Simulation summary

(011)-oriented Ta3Sm2O8S2 surface in Pnnm, #58 / r2SCAN meta-GGA / surface energy: 1.01 J/m2
Ti2SiN in P63/mmc, (10-10) surface, slab: large / r2SCAN meta-GGA / hydrogen adsorption energy calculated with the r²SCAN functional: -0.20 eV
(0001)-oriented Al7Ag2Ca3 surface in R-3m, #166 / RPBE (remark: on (0001), next to Al and Ca) / DFT-RPBE N2 dissociation barrier starting from the gas-phase molecule: 0.39 eV
Ag3NSeO3 in R3c, #161 / r2SCAN meta-GGA / average volume per atom: 14.9 Å³/atom
Ba2YInTe5 in Cmc21 / HSE06 hybrid DFT / net magnetization: 0.00 μB per atom
Ga2CuAsTe2 in I-4m2, #119 / r2SCAN meta-GGA / volumetric mass density: 5.73 g cm⁻³ / decomposition energy (negative if stable): 17 meV atom⁻¹ / atomization energy per atom: 3.19 eV/atom
trirutile VTa2O6 / DFT (PBEsol) / average volume per atom: 11.3 Å³/atom; vs experiment: volume 11.05 Å³/atom (diffraction)
Ga7Cu8YO16 in C2/m, #12 / DFT (PBEsol) / bulk modulus B: 158 GPa